Simulation summary

compound	space group	case	theory	V/N [Å³ per atom]	lab value
Zn2SeTe	R3m	+1% biaxial strain in the (0001) plane	SevenNet-0 (machine-learned potential)	27	-
2H-niobium diselenide	-	-	r2SCAN+rVV10	23	volume 21.44 Å³/atom (diffraction)
rhombohedral PbZnPAs	#160	-	PET-OMAD-S (machine-learned potential)	25	-
NiCu4	I4/m	-1.2% biaxial strain in the (001) plane	AM05	11	-
tetragonal HfCo2Si2	#139	-	r2SCAN	13	-
Pt5Se6Te4	P3m1	-	r2SCAN+D3(BJ)	22	-
BaPtAl3	I4mm	-	MACE-MPA-0 (machine-learned potential)	22	-
orthorhombic Mo4Nb3Ta	#47	-	HISS	16	-
tetragonal Al3Fe4Ge	#123	-	PBEsol	11	-
tetragonal Al4IrYSi2	#123	-	PBEsol	17	-
monoclinic Al3GaP3Sb	#8	external pressure of 2 GPa	HSE06	22	-
cubic InNiRhZr	#216	-	MACE-MPA-0 (machine-learned potential)	17	-
rhombohedral Cd2Mg2KP3	#166	-	MACE-MPA-0 (machine-learned potential)	24	-
ZrPt2S2Te4	P3m1	-	r2SCAN+rVV10	24	-
monoclinic BiCuCaTe3	#11	-	PET-OMat-S (machine-learned potential)	31	-
β-lithium aluminide	#227	+1.5% isotropic strain within the (110) plane	PBEsol	16	-
SnZn3Te4	P-43m	-	mBEEF	33	-
MgO2	Pnnm	-	HSE06	10	-
omega-niobium metal	#191	-	PBEsol	18	Nb (Im-3m): volume 18.56 Å³/atom (diffraction)
trigonal Al3Ga2InAs6	#156	-	PBEsol	24	-
theta-aluminum oxide	#12	uniaxial strain ∥ [010]: -1.5%	SevenNet-0 (machine-learned potential)	10	unstrained Al2O3 (C2/m): volume 9.37 Å³/atom (diffraction)
cubic In4AsP3	#221	-	PET-OMAD-S (machine-learned potential)	21	-
Ca6ZrSe8	Fm-3m	at 1 GPa	r2SCAN	27	-
tetragonal InCu2BS4	#82	-	r2SCAN-L	18	-
cubic In2MgCa	#225	-	SevenNet-0 (machine-learned potential)	26	-
tetragonal GeSi2C2Sn	#119	-	HSE06	15	-
trigonal GaIn2Te2Se	#164	-	PBEsol	26	-
orthorhombic VNbTa	#74	-	r2SCAN-L	17	-
Fr2KYBr6	Fm-3m	-	r2SCAN	41	-
monoclinic Sn2Ge2STe2Se	#6	-	vdW-DF2	34	-
Pb4CdSe2Te3	R3m	-	r2SCAN+rVV10	31	-
orthorhombic tantalum dioxyfluoride	#74	-	vdW-DF-C09	15	-